Simulation summary

Pb4SSe3 in Pmm2
functional: LDA (VWN)
calculated lowest direct bandgap: 0.223 eV

Li2CaSiO4 in I-42m
functional: HSE06@PBE
calculated lowest direct bandgap: 7.733 eV

NaCl-type CsI
functional: GW (G0W0 from PBE)
calculated lowest direct bandgap: 6.239 eV
expt.: CsI (Pm-3m): band gap = 6.2 eV

Ge2SiC3 in P3m1
functional: DFT-LDA
calculated lowest direct bandgap: 2.198 eV

GeSc2Se2Te2 in Imm2, -3.6% [001] uniaxial strain
functional: r2SCAN meta-GGA
calculated lowest direct bandgap: 0.663 eV

Ba2CaMoO6 in I4/m
functional: HSE06 hybrid DFT
calculated lowest direct bandgap: 3.496 eV

Sr2ScTaO6 in R-3
functional: GGA-PBEsol
calculated lowest direct bandgap: 3.554 eV

SiSSe in P3m1
functional: rVV10
calculated lowest direct bandgap: 1.306 eV

MgCd2ZnTe4 in Cm
functional: PBE0
calculated lowest direct bandgap: 2.579 eV

InGa3N4 in P3m1, -3% [0001] uniaxial strain
functional: HSE06@PBE
calculated lowest direct bandgap: 2.068 eV
expt.: In0.25Ga0.75N (alloy, wurtzite, P63mc): band gap = 2.71 eV (film, spectroscopic ellipsometry)

GeSi3O8 in Immm, (010) biaxial strain, ε = +3%
functional: GGA-PBEsol
calculated lowest direct bandgap: 2.912 eV

GaAlBN3 in Cm, pressurized to 16 GPa
functional: r2SCAN meta-GGA
calculated lowest direct bandgap: 3.072 eV